Crystal, Space group, System, measured, Functional, Remark, Result
SnS2, -, "ultrathin sheet, +4% uniaxial strain along a shortest lattice vector, other dimensions held", -, DFT (PBEsol), -, lowest optical phonon at the zone centre (negative if imaginary) 184.4 cm⁻¹
Rb4TiPtF12, No. 164, -, -, HSE06 hybrid DFT, -, computed band gap 5.0 eV
MoAg, No. 221, -, -, DFT (PBEsol), -, volume 16 Å³ per atom
InGaAl2N4, No. 82, -2.4% uniaxial strain along [100], -, r2SCAN+D3(BJ)-ATM, without LO-TO splitting, top optical phonon 731 cm⁻¹
2H-CuInO2, -, +2% uniaxial strain along [0001], unstrained CuInO2 (R-3m): volume = 13.60 Å³/atom (diffraction), PET-OMAD-S (machine-learned potential), -, volume 14 Å³ per atom
AlGaP2, P4/mmm, -, -, DFT (PBEsol), -, density 4.051 g/cm³; mean distance to the nearest neighbour 2.529 Å; lattice constant a 3.576 Å; lattice constant c 5.085 Å; mean distance from the P site to its 6 nearest neighbours 2.533 Å
WMoS2Te2, No. 156, +2.25% shear strain between [1-100] and [11-20], -, rev-vdW-DF2, -, energy relative to the unstrained cell 2.351 meV/atom; shear stress 1.551 GPa
Ga2AlAs3, No. 115, P-4m2 order with 22% unlike pairs, -, DFT (PBE), doubtful: it includes the strain energy of another functional's geometry, energy of formation -0.4 eV per atom
β-Si3N4, -, +1% uniaxial strain along [0001], -, DFT (PBEsol), -, mean transverse strain -0.188 %
TiTaVSi6, No. 3, -, -, r2SCAN meta-GGA, -, volume 14 Å³ per atom
GaSc3O6, No. 146, -, -, r2SCAN meta-GGA, -, computed band gap 4.9 eV
MgHg2S3, No. 156, -, -, DFT (PBEsol), -, lowest optical phonon at the zone centre (negative if imaginary) 24.06 cm⁻¹
Pt2NCl, No. 77, -, -, DFT (PBE), -, volume 21 Å³ per atom
Co3PtSi4, No. 146, -, -, GFN1-xTB (tight binding), -, lowest optical phonon at the zone centre (negative if imaginary) 92.84 cm⁻¹
MgScPtSi, No. 186, -1.5% uniaxial strain along [1-100], -, r2SCAN meta-GGA, -, density of states within about 0.2 eV of the Fermi level 0.262 states/eV per atom
ordered Sn0.25Si0.25Ge0.5, No. 6, -, -, DFT (PBEsol), -, lattice constant a 7.144 Å; lattice constant b 4.116 Å; lattice constant c 10.06 Å; density 4.919 g/cm³; mean distance to the nearest neighbour 2.461 Å; β of the conventional cell 90.10 °